r2SCAN+rVV10 gives H1 Na2 (#72) a photon-energy span of the optically clear window above the lowest-lying plasmon mode of 1.29 eV, a hyperbolic bandwidth of 0.18 eV, a CIELAB chroma of 2, a CIELAB L* of 76, an a* of 0.00 and a b* component in CIE L*a*b* color space of -2.

r2SCAN meta-GGA gives the Cs3 Ge3 Hf3 O16 Ta1 (11-20) surface (#160) a γ_surf of 1.11 J/m^2.

HSE06 hybrid DFT gives As1 In1 Mg1 Se1 (#156) a computed band-gap energy of 1.33 eV.

r2SCAN meta-GGA predicts that InCl (indium(I) chloride) (#63) has a V/N of 29.5 Å3/atom. Measurements on InCl (P213) find a volume of 29.56 Å³/atom (diffraction).

r2SCAN meta-GGA gives the (11-20) surface of YGa2 (P6/mmm) an electron work function of 4.28 eV.

r2SCAN meta-GGA gives InF3 (Cmcm) a formation energy per atom of -2.79 eV atom⁻¹. When InF3 (R-3c) is measured, the formation enthalpy is -1189 kJ/mol.

HSE06 without spin-orbit coupling, at 300 K gives Pb1 Po1 Sn2 Te2 (#139) (carriers: electrons) a m*_DOS (electrons, HSE06, no SOC) of 0.32 m0.

r2SCAN+rVV10 predicts that TlNbO2F2 (Cc) has a formation energy per atom of -2.72 eV atom⁻¹.

r2SCAN with independent particles and HSE06's gap, where absorption reaches 1 per μm gives Cu1 S1 Sb1 Te1 (#62) (remark: by direct transitions alone, 0.08 eV above the indirect gap) a threshold energy hν for an absorption coefficient of 1 per micron of 1.01 eV.

DFT (PBEsol) predicts that the (113) surface of Zr3RuC (P4/mmm) has an electron work function of 3.06 eV.

TASK predicts that Ag2 Ge1 O4 Ra1 (#23) has a computed band-gap energy of 1.42 eV.

DFT (PBEsol) predicts that Pt2 Sc1 Si1 (#63) has a density of 12.31 g/cm^3 and a N(E_F) of 0.27 per eV per atom.